ordered Li3Sb0.5As0.5 (P4/nmm, tetragonal), 2 + 2 superlattice by r2SCAN (remark: doubtful) → cell parameter a 4.462 angstrom
β-NbNO by LDA → average volume per atom 10.3 Å3/atom [observed: volume 10.65 Å³/atom (diffraction)]
AgK3Rb2O2Te (Pmm2, orthorhombic) by PBEsol → isotropic shear modulus μ (Hill approximation) 10.51 GPa, VRH-averaged elastic modulus E 27.37 GPa, ω_max(Γ) of the simulation cell 537.4 cm^-1, alloy formation enthalpy from the P4/mmm parent compounds Rb5AgO2Te and K5AgO2Te 2.983 meV atom⁻¹, Hill-averaged Poisson ratio 0.302, longitudinal acoustic velocity (polycrystalline average) 3.339 km s⁻¹
SrBaPCl (P3m1) by PET-OMAD-S+D3(BJ) (machine-learned potential) → elastic constant C11 47.43 GPa, elastic constant C12 19.50 GPa, elastic constant C13 21.24 GPa, elastic constant C33 67.95 GPa, elastic constant C44 -6.87 GPa
Rh3V2Mg (P4/mmm, tetragonal) by r2SCAN+rVV10 → ΔHf -0.43 eV/atom
C15 Pt2La (Fd-3m, cubic) by PBEsol (remark: without LO-TO splitting) → highest Γ-point phonon frequency 208 cm^-1
CaCu4In (F-43m) by BLYP (remark: without LO-TO splitting) → highest Γ-point phonon frequency 232 cm^-1
Al2CoIr (Fm-3m, cubic), on the lattice of IrRhAl2 by PBEsol → net magnetization 0.02 μB per atom